DFT results

When strontium aluminum tantalate (Sr2AlTaO6) in Fm-3m, #225 (cell parameters taken from Ba2AlTaO6) is calculated with SG4, the static εr is 35.5. Experiment gives unstrained Sr(Al0.5Ta0.5)O3 (cubic, Fm-3m) a static permittivity of 11.78 (ordered).

We ran rMGGAC on Al3Au2Ba in P6/mmm, #191 and found that its N(E) within ~0.2 eV of EF is 0.344 states/eV per atom.

When Ba3ZrSnPbO9 in P3m1 is calculated with MACE-MPA-0 (machine-learned potential), the bulk modulus is 127 GPa.

We ran DFT (PBEsol) on CaCu2Ga2Sr in P-3m1, #164 and found that its cell volume per atom is 21.1 A^3/atom.

When Ag2Ga2S3Te in C2, #5 is calculated with DFT (r2SCAN), the E_form is -0.55 eV per atom.

When CrMo3Ru2 in R-3m, #166 ((11-20) in-plane biaxial strain of -1.2%) is calculated with DFT (r2SCAN), the cell volume per atom is 14.4 A^3/atom.

When CGeSn2 in R3m, #160 is calculated with DFT (r2SCAN), the cell volume per atom is 22.0 A^3/atom.

When F6LiRu in P312, #149 ((11-20) in-plane biaxial strain of +1%) is calculated with DFT (r2SCAN) (remark: without LO-TO splitting), the highest Γ-point phonon frequency is 652 cm⁻¹.

When rock-salt CdS in Fm-3m (+3% biaxial strain in the (111) plane) is calculated with MACE-MPA-0 (machine-learned potential), the cell volume per atom is 21.5 A^3/atom. Experiment gives unstrained CdS (F-43m) a volume of 24.81 Å³/atom (diffraction).

We ran r2SCAN+D3(BJ) on Cu2In2MgS5 in Cm, #8 and found that its cell volume per atom is 21.2 A^3/atom.

When GePd5PtSi2 in Amm2, #38 is calculated with DFT (PBEsol) (remark: without LO-TO splitting), the highest Γ-point phonon frequency is 383 cm⁻¹.

We ran DFT (r2SCAN) on CdHgO2 in P63/mmc, #194 and found that its E_form is -0.85 eV per atom.

When strontium aluminum niobate (Sr2AlNbO6) in I4/m, #87 is calculated with BEEF-vdW (remark: doubtful), the electron effective mass is 1.01 m_0.

We ran DFT (PBEsol) on Al2B2InN5 in Imm2, #44 (-1.5% uniaxial deformation along [001]) and found that its lowest zone-center optical phonon frequency (negative if imaginary) is 137.1 cm⁻¹.

We ran DFT (PBEsol) on AlV in Cmmm, #65 and found that its polycrystalline transverse sound velocity is 4.266 km/s and its elastic Debye temperature θD is 588.2 K.

We ran hybrid DFT (HSE06) on HfZrRh2As2 in P-4m2 and found that its calculated minimum direct band gap is 1.542 eV.